DFT results

With GGA-PBE, we obtain for TiO (space group Fm-3m) a volume of 9.8 Å³ per atom. Measurements on it find a volume of 9.89 Å³/atom (diffraction). Calculations on B3N4Sc (space group P-6m2, hexagonal) (cell parameters taken from AlB3N4) with r²SCAN+rVV10 (remark: doubtful) yield a DOS near EF (about ±0.2 eV) of 0.159 states/eV per atom. Calculations on In2GaAlSe6 (space group R3) with PBE+D3(BJ) yield an E_form of -0.55 eV atom⁻¹. Calculations on TaMo7 (space group C2/m) (at 4 GPa) with DFT-LDA yield a calculated energy gap of 0.00 eV. Calculations on O4SiSn (space group Cmmm, orthorhombic) (at a pressure of 6 GPa) with SevenNet-0 (machine-learned potential) yield a volume of 10.0 Å³ per atom. With MACE-MPA-0 (machine-learned potential), we obtain for GaInMg3O6 (space group R3m, rhombohedral) a bulk modulus of 130 GPa. With GGA-PBEsol, we obtain for AlN4ScY2 (space group Cmmm, orthorhombic) a ρ of 5.117 g/cc, a mean nearest-neighbor separation of 2.222 angstrom, a lattice parameter a of 6.504 angstrom, a b of 9.401 angstrom, a lattice constant c of 3.246 angstrom and a mean distance between the yttrium site and the 6 closest atoms of 2.320 angstrom. Calculations on CuPt-ordered AsGa2Sb (cell parameters taken from Al2AsSb) with GGA-PBEsol yield a lowest q = 0 optical phonon frequency ν_opt (minus sign if imaginary) of 48.58 1/cm. With r²SCAN, we obtain for wurtzite GaP (space group P63mc) (remark: without LO-TO splitting) a highest phonon wavenumber at q = 0 (without LO–TO splitting) of 375 1/cm. When GaP (zincblende, F-43m) is measured, the highest zone-centre phonon is 365 cm⁻¹ (quoted experimental phonon frequency). With GGA-PBEsol, we obtain for Se4SnZr (space group Cmmm, orthorhombic) (at a pressure of 6 GPa) a DOS near EF (about ±0.2 eV) of 0.162 states/eV per atom. With GGA-PBEsol, we obtain for NbTa5 (space group P2/m, monoclinic) (+2.4% uniaxial strain parallel to [001]) a N(EF) of 1.250 states/eV per atom, an E_strain of 5.611 meV per atom and a uniaxial stress (tension positive) of 4.315 GPa. Calculations on B4Ga2N3P3 (space group Cm, monoclinic) with r²SCAN (remark: doubtful: it includes the strain energy of another functional's geometry) yield an E_form of -0.32 eV atom⁻¹. Calculations on CaZnO2 (space group P3m1) (-2% biaxial strain in the (0001) plane) with rigid-ion Morse (force field) yield an E_strain of 7.341 meV per atom and an average in-plane normal stress (+ tensile, − compressive) of -5.388 GPa. With DFT-LDA, we obtain for As2Be2Cu (space group P-3m1, trigonal) an E_form of 0.06 eV atom⁻¹. Calculations on O3Sc2 (space group R-3c, rhombohedral) (at a pressure of 6 GPa) with GGA-PBEsol yield a lattice parameter a of 5.281 angstrom, a lattice constant c of 13.94 angstrom, a ρ of 4.081 g/cc, a mean nearest-neighbor separation of 2.039 angstrom, a d_min(Sc–first shell) of 2.039 angstrom and a longest Sc–neighbour distance in the first coordination sphere of 2.166 angstrom. Measurements on O3Sc2 (Ia-3) at ambient pressure find a density of 3.86 g/cm³ (calculated theoretical (pore-free) density). With GGA-PBEsol, we obtain for MgTe2Zn (space group P3m1, trigonal) (+0.8% (0001) biaxial strain) (remark: without LO-TO splitting) a highest phonon wavenumber at q = 0 (without LO–TO splitting) of 259 1/cm. With HSE, we obtain for 2H-Ge (starting from the lonsdaleite prototype) a calculated energy gap of 0.00 eV. Calculations on Sc3TlN (space group Pm-3m) with GGA-PBEsol yield a bulk modulus of 116 GPa. With DFT-LDA, we obtain for IrSi (space group Pm-3m, cubic) a DOS near EF (about ±0.2 eV) of 1.132 states/eV per atom. Calculations on S4SeZn5 (space group Cm, monoclinic) with HSE06@PBE yield a calculated energy gap of 2.97 eV. Calculations on Cd7SSe2Te4 (space group Cm, monoclinic) (+1.6% biaxial (001) strain at constant perpendicular cell length) with GGA-PBE yield an average in-plane normal stress (+ tensile, − compressive) of 1.282 GPa. Calculations on Cu5NiO4 (space group Pmn21) with PBE+U yield a lattice parameter a of 9.963 angstrom, a b of 5.270 angstrom and a lattice constant c of 4.656 angstrom. With GFN1-xTB (tight binding), we obtain for HfO8Ti3 (space group C2/m, monoclinic) (+3% uniaxial strain parallel to [010]) a conduction-band effective mass of 1.28 mₑ. Calculations on BiO4Sb (space group Cmmm, orthorhombic) (-1.6% (001) biaxial strain) with DFT-LDA yield a volume of 14.0 Å³ per atom. When unstrained BiO4Sb (C2/c) is measured, the volume is 12.86 Å³/atom (293 K, diffraction). With GGA-PBEsol, we obtain for Ag3Bi2In3N2 (space group P4mm, tetragonal) a volume of 20.6 Å³ per atom. With GGA-PBE, we obtain for tetragonal GeO2 (+1.5% (001) biaxial strain) (remark: doubtful) an orientationally averaged electronic relative permittivity εr,∞ of 4.627 and a static refractive index n(0) averaged over directions of 2.151. Experimentally, unstrained GeO2 (P42/mnm) has an electronic permittivity of 4.4 (along c). Experimentally, unstrained GeO2 (tetragonal, rutile, P42/mnm) has a refractive index of 2.05. Calculations on Mn3Sc3Sn2 (space group P-6m2, hexagonal) with MACE-MPA-0 (machine-learned potential) yield a C44 of 21.09 GPa, a νH of 0.297, a longitudinal sound velocity vl (polycrystalline) of 3.677 km/s, a transverse elastic wave velocity in the polycrystal of 1.974 km/s and an elastic-constant Debye temperature TD of 244.4 K. With DFT-LDA, we obtain for BCo3La (space group Pm-3m, cubic) a calculated energy gap of 0.00 eV. Calculations on Ca2Hf2SiCl5 (space group Immm) with vdW-DF2 yield an E_form of -1.78 eV atom⁻¹. Calculations on CoGeNi3Si (space group P3m1, trigonal) with GGA-PBEsol yield an E_form of -0.43 eV atom⁻¹. Calculations on AlCuIr (space group Pmmm, orthorhombic) with GGA-PBEsol (remark: without LO-TO splitting) yield a highest phonon wavenumber at q = 0 (without LO–TO splitting) of 411 1/cm. With r²SCAN, we obtain for NbO10Ta2V (space group Pm, monoclinic) (+1% (100) biaxial strain) a longest V–neighbour distance in the first coordination sphere of 2.064 angstrom and an out-of-plane strain normal to (100) of -0.611 %.